| compound | symmetry | system | theory | remark | result | experimental value |
|---|---|---|---|---|---|---|
| tetragonal ordered Cs0.5K0.25Rb0.25CaSb | I4mm | uniaxial strain ε = -1.5% along [100] | MACE-MPA-0 (machine-learned potential) | - | ΔE vs. the undeformed cell 0.948 meV per atom; applied uniaxial stress (σ > 0 for tension) -0.497 GPa | - |
| RhAu2Zn3 | P4/mmm | - | rev-vdW-DF2 | - | calculated band-gap energy 0.00 eV | - |
| tetragonal AgSc4Zr | P4/mmm | - | MACE-MPA-0 (machine-learned potential) | - | E_form -0.06 eV/atom | - |
| Na2HgSe2 | I4/mmm | -1.6% biaxial strain in the (001) plane | HSE | - | calculated direct band gap 2.269 eV | - |
| TaTe4 | P4/mcc | +0.8% uniaxial strain along [001] | GGA-PBEsol | - | minimum optical phonon frequency ω_min at the Γ point (imaginary modes negative) 38.77 cm⁻¹ | - |
| triclinic HfScAu8Zn2 | P-1 | 1.5 GPa | r²SCAN | without LO-TO splitting | maximum zone-center phonon frequency (no LO-TO splitting) 235 cm⁻¹ | - |
| rhombohedral CaPdAuZn | R3m | - | vdW-DF | - | volume per atom 21.9 Å3/atom | - |
| trigonal ScInAlN3 | P3m1 | 2 GPa | r²SCAN | - | cell length a 3.120 angstrom; unit-cell edge length c 7.623 angstrom; ρ 5.913 g cm⁻³; average nearest-neighbor distance 2.171 angstrom; minimum first-shell coordination distance d_min of In 2.270 angstrom; maximum distance from In to its first-shell neighbors 2.304 angstrom | - |
| cubic RhSb | P2_13 | - | GGA-PBEsol | - | volume per atom 18.0 Å3/atom | RhSb (Pnma): volume = 18.26 Å³/atom (diffraction) |
| orthorhombic AgAlB4 | Immm | - | GGA-PBEsol | - | E_form 0.27 eV/atom | - |
| trigonal Hg6S2SeTe3 | P3m1 | - | GGA-PBEsol | - | volume per atom 30.4 Å3/atom | - |
| 1T-SiTe2 | - | uniaxial strain ε = +2% along [11-20] | HSE06+D3(BJ) | - | volume per atom 25.5 Å3/atom | - |
| monoclinic ordered Sr2Zn0.5Cd0.5Bi2 | Cm | +3.6% equibiaxial strain in (001), other strain components zero | HSE | - | calculated band-gap energy 0.26 eV | - |
| orthorhombic Ni3S | Cmcm | +4.5% equibiaxial strain in (001) | DFT-LDA | - | calculated band-gap energy 0.00 eV | - |
| rhombohedral ScSbNi2O6 | R3 | - | GGA-PBEsol | not the ground state | minimum optical phonon frequency ω_min at the Γ point (imaginary modes negative) 165.2 cm⁻¹ | - |
| β-Si3N4 | P6_3/m | uniaxial strain ε = -0.75% along [11-20] | HSE | - | calculated direct band gap 6.006 eV | unstrained Si3N4 (cubic spinel, Fd-3m): band gap = 4.8 eV (powder, soft X-ray absorption and emission spectroscopy) |